| Crystal | Space group | Case | Theory | Remark | Cell volume per atom [Å^3/atom] | measured |
|---|---|---|---|---|---|---|
| Al2InBN4 | Cm | P = 6 GPa | PBEsol | - | 9.4 | - |
| Li2AgIn | F-43m | - | PBEsol | - | 17.1 | volume = 17.74 Å³/atom (diffraction) |
| Ba3Zr2O7 | I4/mmm | - | rigid-ion Morse (force field) | - | 16.1 | - |
| zinc telluride | P6_222 | - | PET-MAD-S 1.6+D3(BJ) (machine-learned potential) | - | 25.4 | ZnTe (F-43m): volume = 28.22 Å³/atom (diffraction) |
| calomel (mercury(I) chloride) | - | - | rev-vdW-DF2 | - | 27.6 | volume = 27.35 Å³/atom (diffraction) |
| tin carbide | P6_3mc | - | PBE | - | 16.4 | - |
| GeBiSbSe4 | R3m | - | LDA | - | 25.5 | - |
| AgMo | P4/mmm | +2.4% equibiaxial strain in (001) | AM05 | - | 16.1 | - |
| SnGeO4 | Cmmm | - | TPSS | - | 11.0 | - |
| Mn2Pb3Si4O14 | P321 | - | PBE+U | - | 13.1 | - |
| Pt2CoMn | Pmmm | ε_[100] = -3.6%, uniaxial | PBEsol | - | 13.1 | - |
| WP2 | C2/m | -0.8% uniaxial strain along [010] | PBEsol | - | 14.4 | unstrained WP2 (C2/m): volume = 14.60 Å³/atom (diffraction) |
| ZnSiO3 | R32 | +3.6% uniaxial strain along [0001] | PBE | - | 9.4 | unstrained ZnSiO3 (C2/c): volume = 11.05 Å³/atom (diffraction) |
| ZrSnGe2O8 | Cmmm | - | PBEsol | - | 11.0 | - |
| PtCo3Rh | R3m | +0.8% equibiaxial strain in (0001) | PBEsol | - | 12.4 | - |
| Ti2NbCN2 | Immm | - | PBEsol | - | 9.9 | - |
| InB2P3 | Fmm2 | - | rev-vdW-DF2 | - | 18.7 | - |
| K2SeO | P63mc | - | SevenNet-l3i5 (machine-learned potential) | doubtful: it relaxed to a cell whose proportions differ from the given one's by over 8% | 26.1 | - |
| BST50 | Fm-3m | ε_[111] = -3%, uniaxial | PBEsol | - | 12.0 | - |
| MoW4 | R-3m | -1% equibiaxial strain in (0001) | PET-OMAD-S (machine-learned potential) | - | 15.5 | - |
| Ni3PdGe4 | Pm | - | PET-OMat-S (machine-learned potential) | - | 14.4 | - |
| Sn3HfO8 | P2/m | +2.4% equibiaxial strain in (001) | PBE | - | 13.0 | - |
| Sn2SiGeO8 | Pmmm | +1% equibiaxial strain in (001) | rigid-ion Morse (force field) | - | 10.6 | - |
| Mn10Sr2BaO17 | R-3m | - | PBE+U | - | 13.0 | - |